Computed values

Within PBE, Sn₄AgCs₃ (Ama2) is found to have a cell volume per atom of 48 A^3/atom.
Within r2SCAN, LiNi3C (Pm-3m) is found to have a cell volume per atom of 10 A^3/atom.
Within PBE, Ni₂ZrCaSb₂ (I4̄2d) is found to have a cell volume per atom of 20 A^3/atom.
GdNaCs₂Cl₆ (Fm3̄m) was studied in r2SCAN+rVV10, where its cell volume per atom equals 31 A^3/atom.
Within r2SCAN+rVV10, Pb₂O₅Se (C2/m) is found to have a cell volume per atom of 16 A^3/atom.
Within r2SCAN+rVV10, AuYSrTe₃ (Cmcm) is found to have a cell volume per atom of 30 A^3/atom.
Within r2SCAN, Ni₃TaMg₂ (P3̄m1) is found to have a cell volume per atom of 14 A^3/atom.
Within r2SCAN, Cu₃LiO₂ (Ibam) is found to have a cell volume per atom of 11 A^3/atom.
BeRhCa (Pnma) was studied in PBE, where its cell volume per atom equals 17 A^3/atom.
Cm₃O₂Cl₅ (P2₁/m) was studied in r2SCAN+rVV10, where its cell volume per atom equals 20 A^3/atom.
Zn₂SrAs₂ (I4/mmm) was studied in HSEsol, where its cell volume per atom equals 21 A^3/atom.
Within PBE, SrMnGe3 (P63/mmc) is found to have a cell volume per atom of 20 A^3/atom.
Nb2OsIrSn2 (R3m) was studied in r2SCAN, where its cell volume per atom equals 20 A^3/atom.
ReEu₂H₇ (Fmm2) was studied in r2SCAN, where its cell volume per atom equals 12 A^3/atom.
Within r2SCAN+rVV10, Eu₂PO₃N (P3̄m1) is found to have a cell volume per atom of 14 A^3/atom.
Within PBE, NiSc₂Si (Pmn2₁) is found to have a cell volume per atom of 18 A^3/atom.
Within r2SCAN, WRe2O6 (Pbcn) is found to have a cell volume per atom of 11 A^3/atom.
Measurements on K2TeO4 (Pnma) find a volume of 18.52 Å³/atom (diffraction). Within r2SCAN, K₂TeO₄ (Fd3̄m) is found to have a cell volume per atom of 18 A^3/atom.
Within r2SCAN, Ga2Se2S (Cc) is found to have a cell volume per atom of 24 A^3/atom.
In experiments on Cu2BaSe2 (Pnma), the volume is 21.75 Å³/atom (diffraction). Within r2SCAN+rVV10, Cu₂BaSe₂ (Pnma) is found to have a cell volume per atom of 21 A^3/atom.
CoNiBi₄O₈ (Pba2) was studied in r2SCAN+U, where its cell volume per atom equals 16 A^3/atom.
BeRe₂Si₃ (I4₁md) was studied in r2SCAN, where its cell volume per atom equals 12 A^3/atom.
Within r2SCAN+rVV10, CaKSb (P6₃/mmc) is found to have a cell volume per atom of 31 A^3/atom.
Within r2SCAN, SrPd2Pb2 (C2/m) is found to have a cell volume per atom of 26 A^3/atom.